Calculated properties

DFT (PBEsol) predicts that Sr3ZrTi2O9 (P-3m1) (+0.75% biaxial strain in the (11-20) plane) (remark: doubtful) has a m$_{h}$* (harmonic average over directions) of 1.178 m_e.
PBE+D3 gives CaLuB$_{6}$C$_{6}$ (R3m) (remark: doubtful: it includes the strain energy of another functional's geometry) a ΔE$_{f}$ of -0.07 eV/atom.
DFT (PBEsol) predicts that ordered In$_{0.5}$Ga$_{0.5}$N (R3m) (-0.5% uniaxial strain along [0001]) has a length of lattice vector a of 3.354 Å, a c of 16.46 Å, a density ρ of 6.600 g/cm³, a ⟨d$_{NN}$⟩ of 1.990 Å, a shortest In–X distance (X in the first shell) of 2.104 Å and a longest In–X distance (X = first-shell neighbor) of 2.162 Å.
r2SCAN meta-GGA gives β-moly disilicide a V/N of 13.3 Å³/atom. As measured, MoSi2 (I4/mmm) has a volume of 13.42 Å³/atom (diffraction).
PET-OMat-S (machine-learned potential) gives Ga2Al3As4Sb (R3m) (+3.6% biaxial strain in the (10-10) plane) a V/N of 26.2 Å³/atom.
PET-OMat-S (machine-learned potential) predicts that Cr$_{2}$W$_{3}$N$_{5}$ (P$\bar{6}$m2) has a lowest optical phonon frequency at Γ (imaginary shown as negative) of 33.32 cm⁻¹.
MACE-MPA-0 (machine-learned potential) predicts that Ga2TeS (R-3m) has a lowest optical phonon frequency at Γ (imaginary shown as negative) of -50.42 cm⁻¹.
revPBE gives Mn$_{2}$FeCo (P4/mmm) (-2% uniaxial strain along [001]) a D(E$_{F}$) of 0.801 states/eV per atom, a mean magnitude of the group velocity on the Fermi surface of 2.584 10⁵ m/s, a spin polarization near E$_{F}$ of 79.50 %, a maximum atom-resolved spin moment of 2.601 μ_B, a total energy per atom referenced to zero strain of 1.975 meV atom⁻¹ and a uniaxial tensile stress (negative in compression) of -3.258 GPa.
DFT-LDA predicts that Hf$_{2}$CoPtSi$_{4}$ (Pm) (+1.5% biaxial strain in the (001) plane) has a V/N of 15.2 Å³/atom.
WC predicts that Pb$_{2}$SiC (P$\bar{6}$m2) (remark: doubtful: it includes the strain energy of another functional's geometry) has a ΔE$_{f}$ of 2.12 eV/atom.
LAK gives MgSnO$_{2}$ (P2$_{1}$/m) (+0.5% uniaxial strain along [010]) an electron effective mass m* of 0.68 m_e.
PBE+U gives CoCrO$_{3}$ (R3c) a V/N of 9.5 Å³/atom.